Simulation summary

[GFN1-xTB (tight binding)] tetragonal NbTiS (P4/nmm) (remark: doubtful: it relaxed to a cell whose proportions differ from the given one's by over 8%): volume = 16 Å³ per atom
[r²SCAN] Ta2WB4 (Immm): volume = 10 Å³ per atom
[r²SCAN] cubic rhenium monosilicide (P213): volume = 14 Å³ per atom [expt.: volume 13.61 Å³/atom (diffraction)]
[SevenNet-0 (machine-learned potential)] monoclinic Au2Y2SO3 (Pm) (remark: doubtful: it relaxed to a cell whose proportions differ from the given one's by over 8%): volume = 19 Å³ per atom